Simulation summary

Q: What does GW (G₀W₀@PBEsol) give for Pb substituting for Sn in MgSnP2O8 [C2/m] (1 in 4)?
A: The theoretical largest eigenvalue gap in the neighborhood of the Fermi level is 3.836 eV and the theoretical ε(lowest unoccupied) − ε(highest occupied) is 3.836 eV.

Task: estimate the DFT-LDA result for K2IrF6 (potassium hexafluoroiridate(IV)) [P-3m1, no. 164].
Answer: theoretical largest eigenvalue gap in the neighborhood of the Fermi level 2.455 eV and theoretical ε(lowest unoccupied) − ε(highest occupied) 0.000 eV

Q: What does HISS give for Cd4Zn4S5Te3 [P3m1] (remark: doubtful)?
A: The theoretical largest eigenvalue gap in the neighborhood of the Fermi level is 0.940 eV.

Q: What does HSE06 hybrid DFT give for substitutional In on the Hg site (In_Hg) (2-fold site) in Hg2OCl [P-1, no. 2] (on 1 of 16 sublattice sites)?
A: The theoretical largest eigenvalue gap in the neighborhood of the Fermi level is 2.400 eV and the theoretical ε(lowest unoccupied) − ε(highest occupied) is 0.000 eV.

Q: What does r2SCAN meta-GGA give for substitutional Sb on the Mo site (Sb_Mo) in WMoS2Te2 [R3m, no. 160] (on 1 of 4 sublattice sites) (remark: doubtful: the moment doesn't fit the electron count, so bands are partly filled on this k-mesh)?
A: The theoretical largest eigenvalue gap in the neighborhood of the Fermi level is 0.280 eV and the theoretical ε(lowest unoccupied) − ε(highest occupied) is 0.000 eV.

Task: estimate the HSEsol result for substitutional Ni on the Ag site (Ni_Ag) in RbAgHgSe2 [C2/m, no. 12] (on 1 of 6 sublattice sites) (remark: doubtful).
Answer: theoretical largest eigenvalue gap in the neighborhood of the Fermi level 0.826 eV

Task: estimate the HSE06 hybrid DFT result for a neutral Ag monovacancy (V_Ag) (10-fold site) in Ag5F3Br2 [C2/m, no. 12] (30-atom supercell).
Answer: theoretical largest eigenvalue gap in the neighborhood of the Fermi level 1.615 eV and theoretical ε(lowest unoccupied) − ε(highest occupied) 0.000 eV

Task: estimate the DD-r2SCANH result for a neutral O monovacancy (V_O) (site 3 of 4) in Li3AlGa2O6 [Cm, no. 8] (36-atom supercell).
Answer: theoretical largest eigenvalue gap in the neighborhood of the Fermi level 4.492 eV and theoretical ε(lowest unoccupied) − ε(highest occupied) 4.492 eV

Task: estimate the r2SCAN meta-GGA result for substitutional Cu on the Cd site (Cu_Cd) (site 4 of 5) in Cd5HgSe6 [Cm, no. 8] (on 1 of 15 sublattice sites).
Answer: theoretical largest eigenvalue gap in the neighborhood of the Fermi level 0.586 eV and theoretical ε(lowest unoccupied) − ε(highest occupied) 0.000 eV

Task: estimate the AM05 result for substitutional Ge on the Sn site (Ge_Sn) in ZnSnO3 (zinc metastannate) [R32, no. 155] (with 25% germanium).
Answer: theoretical largest eigenvalue gap in the neighborhood of the Fermi level 1.376 eV and theoretical ε(lowest unoccupied) − ε(highest occupied) 1.376 eV
As measured, ZnSnO3 (phase not stated) has a band gap of 3.5 eV (1e+20 carriers per cm³).

Task: estimate the HSE06 hybrid DFT result for Ga4Al3Sb7 [R3, no. 146].
Answer: theoretical largest eigenvalue gap in the neighborhood of the Fermi level 1.333 eV and theoretical ε(lowest unoccupied) − ε(highest occupied) 1.333 eV

Q: What does r2SCAN meta-GGA give for substitutional B on the Ge site (B_Ge) in Zn2GeO4 (zinc germanate) [I41/amd, no. 141] (on 1 of 4 sublattice sites) (remark: doubtful)?
A: The theoretical largest eigenvalue gap in the neighborhood of the Fermi level is 2.014 eV.
In the lab, undoped Zn2GeO4 (R-3) shows a band gap of 4.68 eV.

Task: estimate the HSE06 hybrid DFT result for In2GaAl5As8 [Pm, no. 6].
Answer: theoretical largest eigenvalue gap in the neighborhood of the Fermi level 1.721 eV and theoretical ε(lowest unoccupied) − ε(highest occupied) 1.721 eV

Q: What does SG4 give for wurtz-stannite Cu2CdSiS4?
A: The theoretical largest eigenvalue gap in the neighborhood of the Fermi level is 1.114 eV and the theoretical ε(lowest unoccupied) − ε(highest occupied) is 1.114 eV.
In the lab, it shows a band gap of 2.52 eV (powder, UV/Vis/NIR diffuse reflectance).

Q: What does HSE06 hybrid DFT give for MgBe2N2 [P-3m1, no. 164]?
A: The theoretical largest eigenvalue gap in the neighborhood of the Fermi level is 5.409 eV and the theoretical ε(lowest unoccupied) − ε(highest occupied) is 5.409 eV.

Task: estimate the HSE06 hybrid DFT result for a neutral F monovacancy (V_F) in Li2TiF6 (lithium hexafluorotitanate) [P-31m, no. 162] (27-atom supercell).
Answer: theoretical largest eigenvalue gap in the neighborhood of the Fermi level 5.440 eV, theoretical ε(lowest unoccupied) − ε(highest occupied) 0.481 eV, total magnetization of the cell 1 μB and largest local spin magnetic moment μ_spin 0.720 μB

Q: What does HSE06 hybrid DFT give for substitutional Sc on the Y site (Sc_Y) in a sheet of Y2CI2 (on 1 of 14 sublattice sites)?
A: The theoretical largest eigenvalue gap in the neighborhood of the Fermi level is 1.207 eV and the theoretical ε(lowest unoccupied) − ε(highest occupied) is 1.207 eV.

Q: What does DD-r2SCANH give for substitutional Hf on the Zr site (Hf_Zr) in Zr3SnO8 [P-43m, no. 215] (on 1 of 12 sublattice sites)?
A: The theoretical largest eigenvalue gap in the neighborhood of the Fermi level is 6.374 eV and the theoretical ε(lowest unoccupied) − ε(highest occupied) is 6.374 eV.

Q: What does HSE06 hybrid DFT give for Sb substituting for Bi in Bi2Si3O9 [P63/m] (1 in 4)?
A: The theoretical largest eigenvalue gap in the neighborhood of the Fermi level is 5.328 eV and the theoretical ε(lowest unoccupied) − ε(highest occupied) is 5.328 eV.

Task: estimate the r2SCAN+D3(BJ)-ATM result for In substituting for Al (site 7 of 8) in Al8PAs3Sb4 [Pm] (1 in 16).
Answer: theoretical largest eigenvalue gap in the neighborhood of the Fermi level 0.921 eV and theoretical ε(lowest unoccupied) − ε(highest occupied) 0.921 eV

Task: estimate the HSE06 hybrid DFT result for ScAg3As2O8 [C2/m, no. 12].
Answer: theoretical largest eigenvalue gap in the neighborhood of the Fermi level 2.732 eV and theoretical ε(lowest unoccupied) − ε(highest occupied) 2.732 eV

Q: What does CAM-B3LYP give for H substituting for O (site 1 of 3) in theta-Al2O3 [C2/m] (8.33% H)?
A: The theoretical largest eigenvalue gap in the neighborhood of the Fermi level is 5.032 eV, the theoretical ε(lowest unoccupied) − ε(highest occupied) is 4.542 eV, the total magnetization of the cell is 1 μB and the largest local spin magnetic moment μ_spin is 0.242 μB.
Measurements on undoped Al2O3 (θ, C2/m) find a band gap of 7.4 eV.

Task: estimate the HSE06 hybrid DFT result for Te substituting for Se (next to 1 Ag) in CaLaAgSe3 [P21/m] (1 in 12).
Answer: theoretical largest eigenvalue gap in the neighborhood of the Fermi level 1.692 eV and theoretical ε(lowest unoccupied) − ε(highest occupied) 1.692 eV

Q: What does HISS give for substitutional Sn on the Si site (Sn_Si) in Si2N2O (disilicon dinitride oxide) [Cmc21, no. 36] (on 1 of 16 sublattice sites)?
A: The theoretical largest eigenvalue gap in the neighborhood of the Fermi level is 6.496 eV and the theoretical ε(lowest unoccupied) − ε(highest occupied) is 6.496 eV.

Task: estimate the HSE06 hybrid DFT result for beta-MgMoO4 [C2/m].
Answer: theoretical largest eigenvalue gap in the neighborhood of the Fermi level 5.393 eV and theoretical ε(lowest unoccupied) − ε(highest occupied) 5.393 eV
Experimentally, MgMoO4 (C2/m) has an optical gap of 4.97 eV (the energy at which the edge's Urbach tails converge, from 100 to 500 K, by optical absorption, on a single crystal).

Q: What does HSE06 hybrid DFT give for a neutral O monovacancy (V_O) in a sheet of CuAsO2 (32-atom supercell)?
A: The theoretical largest eigenvalue gap in the neighborhood of the Fermi level is 2.939 eV and the theoretical ε(lowest unoccupied) − ε(highest occupied) is 2.939 eV.

Q: What does PBE0-1/3 give for substitutional vanadium on the Ge site in GeS2 (germanium disulfide) [I-42d, no. 122] (on 1 of 16 sublattice sites)?
A: The theoretical largest eigenvalue gap in the neighborhood of the Fermi level is 3.780 eV, the theoretical ε(lowest unoccupied) − ε(highest occupied) is 3.780 eV, the total magnetization of the cell is 1 μB and the largest local spin magnetic moment μ_spin is 1.121 μB.
Experiment gives undoped GeS2 (amorphous) an optical gap of 3.07 eV (298 K, Tauc gap).

Q: What does WC give for Ga3AlP3As [Pm, no. 6]?
A: The theoretical largest eigenvalue gap in the neighborhood of the Fermi level is 1.169 eV and the theoretical ε(lowest unoccupied) − ε(highest occupied) is 1.169 eV.

Q: What does HSE06 hybrid DFT give for Cs2MnF2Cl4 [I4/mmm, no. 139]?
A: The theoretical largest eigenvalue gap in the neighborhood of the Fermi level is 1.957 eV, the theoretical ε(lowest unoccupied) − ε(highest occupied) is 1.957 eV and the largest local spin magnetic moment μ_spin is 2.850 μB.

Task: estimate the r2SCAN meta-GGA result for substitutional La on the Zr site (La_Zr) in Rb2Ag2ZrS2Se2 [C2, no. 5] (on 1 of 4 sublattice sites).
Answer: theoretical largest eigenvalue gap in the neighborhood of the Fermi level 2.139 eV and theoretical ε(lowest unoccupied) − ε(highest occupied) 0.000 eV

Task: estimate the DD-r2SCANH result for substitutional Ba on the Sr site (Ba_Sr) (4-fold site) in Sr2CuInO3S [P4/nmm, no. 129] (on 1 of 8 sublattice sites).
Answer: theoretical largest eigenvalue gap in the neighborhood of the Fermi level 2.328 eV and theoretical ε(lowest unoccupied) − ε(highest occupied) 2.328 eV
Measurements on undoped Sr2CuInO3S (P4/nmm) find a band gap of 2.29 eV (powder, diffuse reflectance).

Task: estimate the DFT (PBEsol) result for CsRbAg2HfSe4 [P2].
Answer: theoretical largest eigenvalue gap in the neighborhood of the Fermi level 1.687 eV and theoretical ε(lowest unoccupied) − ε(highest occupied) 1.687 eV